{"formula": "MoTe₂(001) [P2₁/m]/RbDyS₂(0001) [R3̄m]", "xc": "r2SCAN+rVV10", "remark": "this method failed a lab check: work of separation", "separation work [J/m^2]": 0.311}
{"formula": "tetragonal thallium indium selenide", "sg": "I4/mcm, tetragonal", "experiment": "volume = 27.90 Å³/atom (diffraction)", "xc": "DFT (r2SCAN)", "average volume per atom [Å3/atom]": 29}
{"formula": "GeSi₇", "sg": "R3m, rhombohedral", "xc": "hybrid DFT (HSE06)", "theoretical minimum vertical gap between the valence and conduction bands [eV]": 1.99, "theoretical E_g^SOC [eV]": 1.04}
{"formula": "ClNZn₂", "sg": "Pna2₁, orthorhombic", "xc": "an estimate of the branch point (r2SCAN)", "branch-point energy E_BP above the valence-band edge [eV]": 2.06}
{"formula": "Er(101̄0) [P6₃/mmc]/Al₅C₃N(0001) [P6₃/mmc]", "xc": "r2SCAN+rVV10", "remark": "this method failed a lab check: work of separation", "separation work [J/m^2]": 1.46}
{"formula": "BaSe(100) [Fm3̄m] covered by Cu(100) [Fm3̄m]", "xc": "r2SCAN+rVV10 with HSE06 band edges", "remark": "this method failed a lab check: a barrier's change between two metals on one substrate", "n-SBH [eV]": 0.500, "p-SBH [eV]": 2.17}
{"formula": "Ta₃N₅(001) [Cmcm]/GaSe(0001) [P6₃/mmc]", "xc": "r2SCAN+rVV10", "separation work [J/m^2]": 0.370, "shortest nearest-neighbour distance across the interface [Å]": 3.06, "interfacial dipole energy [eV]": 0.912}
{"formula": "AgYTe₂(001) [P4̄2₁m]/Lu₂O₃(100) [Ia3̄] heterointerface", "xc": "r2SCAN+rVV10 with HSE06 band edges", "ΔE_v (AgYTe₂ relative to Lu₂O₃) [eV]": 3.26, "ΔE_c (AgYTe₂ relative to Lu₂O₃) [eV]": -1.02}
{"formula": "MgO(100) [Fm3̄m]/BaCu₂Se₂(100) [Pnma] heterointerface", "xc": "r2SCAN+rVV10 with HSE06 band edges", "ΔE_v (MgO relative to BaCu₂Se₂) [eV]": -2.10, "ΔE_c (MgO relative to BaCu₂Se₂) [eV]": 2.91}
{"formula": "TaRuSb(110) [F4̄3m]/AlP(110) [F4̄3m] heterointerface", "xc": "r2SCAN+rVV10 with HSE06 band edges", "ΔE_v (TaRuSb relative to AlP) [eV]": 0.749, "ΔE_c (TaRuSb relative to AlP) [eV]": -0.269}
{"formula": "Ta(110) on top of BaO-terminated BaZrO₃(001)", "xc": "r2SCAN+rVV10 with HSE06 band edges", "n-SBH [eV]": 0.491}
{"formula": "HfS₂(0001) [P3̄m1]/CuScO₂(101̄0) [P6₃/mmc] heterointerface", "xc": "r2SCAN+rVV10 with HSE06 band edges", "ΔE_v (HfS₂ relative to CuScO₂) [eV]": -1.03, "ΔE_c (HfS₂ relative to CuScO₂) [eV]": -2.84}
{"formula": "AgGaS₂(101) [I4̄2d]/InGaP₂(100) [P4̄m2] [zincblende (110)]", "xc": "r2SCAN+rVV10", "separation work [J/m^2]": 0.731, "shortest nearest-neighbour distance across the interface [Å]": 2.40, "interfacial dipole energy [eV]": 0.195}
{"formula": "a-Al₀.₇Ca₀.₃O₁.₃₅ deposited on GaN", "xc": "r2SCAN with hybrid band edges", "remark": "a learned potential made the glass; this method failed a lab check: barrier for electrons", "conduction band offset (CBO, barrier for electrons) [eV]": 2.31}
{"formula": "Fd-3m Bi2Ir2O7(111) on Pmn21 Cu2CdSiS4(010)", "xc": "r2SCAN+rVV10", "remark": "this method failed a lab check: work of separation", "separation work [J/m^2]": 1.25}
{"formula": "RuAl(110) [Pm3̄m]/SiB₃(100) [Imma], coincidence cell 2", "xc": "r2SCAN+rVV10", "shortest nearest-neighbour distance across the interface [Å]": 2.16, "interfacial dipole energy [eV]": -0.209}
{"formula": "In₀.₁₂₅Ga₀.₈₇₅As₀.₁₈₇₅P₀.₆₂₅Sb₀.₁₈₇₅/GaAs heterostructure, strained to GaAs (001)", "xc": "HSE06 + spin-orbit coupling", "ΔE_c (GaAs relative to In₀.₁₂₅Ga₀.₈₇₅As₀.₁₈₇₅P₀.₆₂₅Sb₀.₁₈₇₅) [eV]": -0.240, "ΔE_v (In₀.₁₂₅Ga₀.₈₇₅As₀.₁₈₇₅P₀.₆₂₅Sb₀.₁₈₇₅ relative to GaAs) [eV]": 0.00368, "theoretical band gap of In₀.₁₂₅Ga₀.₈₇₅As₀.₁₈₇₅P₀.₆₂₅Sb₀.₁₈₇₅ [eV]": 1.54, "theoretical band gap of GaAs [eV]": 1.30}
{"formula": "Pm-3m RuAl(110) on Pm-3m TiRe(110)", "xc": "r2SCAN+rVV10", "separation work [J/m^2]": 6.00, "shortest nearest-neighbour distance across the interface [Å]": 2.59, "ΔΦ (RuAl relative to TiRe) [eV]": -0.0114}
{"formula": "Pm-3m Fe4N(100) on P21/m Ir4Si5(001)", "xc": "r2SCAN+rVV10", "separation work [J/m^2]": 4.09, "shortest nearest-neighbour distance across the interface [Å]": 2.19, "ΔΦ (Fe₄N relative to Ir₄Si₅) [eV]": 0.142}
{"formula": "Pm-3m Sr3SnO(100) on Pnna GeAsSe(001)", "xc": "r2SCAN+rVV10", "shortest nearest-neighbour distance across the interface [Å]": 2.96, "interfacial dipole energy [eV]": -1.89}
{"formula": "Fm-3m SrS(100) on P63/mmc MoTe2(0001)", "xc": "r2SCAN+rVV10 with HSE06 band edges", "ΔE_v (SrS relative to MoTe₂) [eV]": -0.267, "ΔE_c (SrS relative to MoTe₂) [eV]": 1.94}
{"formula": "CN₃Y₈", "sg": "R3̄m, rhombohedral", "case": "(0001) face", "xc": "DFT (r2SCAN)", "work function [eV]": 3.8}
{"formula": "Mo₂C(010) [Pbcn]/Nb₂Se(001) [C2/m]", "xc": "r2SCAN+rVV10", "separation work [J/m^2]": 2.80, "shortest nearest-neighbour distance across the interface [Å]": 2.14, "ΔΦ (Mo₂C relative to Nb₂Se) [eV]": 0.794}
{"formula": "Ta₂O₅(100) [C2/c]/MgAl₂O₄(111) [Fd3̄m] heterointerface", "xc": "r2SCAN+rVV10 with HSE06 band edges", "ΔE_v (Ta₂O₅ relative to MgAl₂O₄) [eV]": -1.02, "ΔE_c (Ta₂O₅ relative to MgAl₂O₄) [eV]": -3.61}